Simulation summary

Task: estimate the DFT (r2SCAN) result for epsilon-TiH2 in I4/mmm.
Answer: atomic volume 7.1 Å³/atom
Experiment gives it a volume of 7.25 Å³/atom (diffraction).

Task: estimate the DFT-LDA result for cubic LaGeAlTiO₆ in F4̄3m, No. 216.
Answer: atomic volume 10.7 Å³/atom

Task: estimate the DFT (PBEsol) result for monoclinic Cd₂Zn₆S₇Se in Cm, No. 8.
Answer: atomic volume 20.9 Å³/atom

Task: estimate the DFT (PBEsol) result for hexagonal Ti₄Al₃C₆ in P6₃/mmc, No. 194.
Answer: atomic volume 10.4 Å³/atom

Q: What does DFT (PBE) give for FeAl2O4 in Fd-3m?
A: The atomic volume is 9.9 Å³/atom.
In the lab, it shows a volume of 9.69 Å³/atom (diffraction).

Task: estimate the DFT (PBE) result for CoPt3GeSi3 in Pm (-0.75% uniaxial strain along [100]).
Answer: atomic volume 14.7 Å³/atom

Task: estimate the optB88-vdW result for Ba3HfSn2O9 in P4/mmm (-3% biaxial strain in the (001) plane).
Answer: atomic volume 14.2 Å³/atom

Task: estimate the DFT (r2SCAN) result for orthorhombic TiW₂NbC₄ in Pmm2, No. 25 (at 15 GPa).
Answer: atomic volume 10.4 Å³/atom